rhombohedral Au5Sb (gold antimonide) (R32, #155)
functional: PET-OMat-S (machine-learned potential)
lowest optical phonon at the zone centre (negative if imaginary): 27.16 cm⁻¹

monoclinic CrMnO4 (chromium manganese oxide) (P21/m, #11), +0.8% [001] uniaxial strain
functional: MACE-MPA-0 (machine-learned potential)
volume: 10.6 Å³ per atom
measured: unstrained CrMnO4 (Cmcm): volume 12.84 Å³/atom (298 K, diffraction)

orthorhombic HfSnSi2O8 (Immm, #71)
functional: DFT (PBEsol)
volume: 10.0 Å³ per atom

tetragonal Ba2SrSn3O9 (barium strontium tin oxide) (P4/mmm, #123), (001)-plane biaxial strain: +3%, cell clamped out of plane
functional: PET-MAD-S 1.6+D3(BJ) (machine-learned potential)
energy relative to the unstrained cell: 27.63 meV/atom
mean in-plane stress, positive in tension: 9.870 GPa

tetragonal NaLi2CuTiSe4 (P-42m, #111)
functional: DFT (PBEsol)
theoretical band gap: 1.49 eV

ScInNb2O8 (P2)
functional: DFT (PBEsol)
volume: 11.8 Å³ per atom

tetragonal MnRu2O4 (manganese ruthenium oxide) (I41/amd, #141)
functional: PBE+U
largest spin moment on one atom: 4.560 μB

defect chalcopyrite CdGa2Se4 (I-4, #82)
functional: HSE06@PBE
theoretical band gap: 2.10 eV
measured: band gap 2.43 eV (defect chalcopyrite, 298 K)

hexagonal LaFe3Si2 (lanthanum iron silicide) (P6/mmm, #191)
functional: PET-OMat-S (machine-learned potential)
remark: not the ground state
lowest optical phonon at the zone centre (negative if imaginary): 88.52 cm⁻¹

14H-SiC
functional: DFT (PBE)
lattice constant a: 3.095 Å
lattice constant c: 35.43 Å
density: 3.172 g/cm³
mean distance to the nearest neighbour: 1.895 Å
shortest distance from C to its first shell of neighbours: 1.894 Å
longest distance from C to its first shell of neighbours: 1.903 Å
measured: a = 3.08, c = 35.277 Å (diffraction); SiC (4-layer polytype, P63mc): density 3.2 g/cm³ (ceramic, sintered, mixed 4H/6H, powder with 1.69 wt% O)

orthorhombic Co2NiSi6 (cobalt nickel silicide) (Cmcm, #63)
functional: DFT (PBE)
density of states within about 0.4 eV of the Fermi level: 0.269 states/eV per atom
energy relative to the I4/mmm order: -3.164 meV/atom

trigonal TiS2 (titanium sulfide) (P-3m1, #164), +1.2% (0001) biaxial strain
functional: DFT (LDA)
mean Fermi velocity: 3.606 10⁵ m/s
energy relative to the unstrained cell: 2.964 meV/atom
mean in-plane stress, positive in tension: 2.243 GPa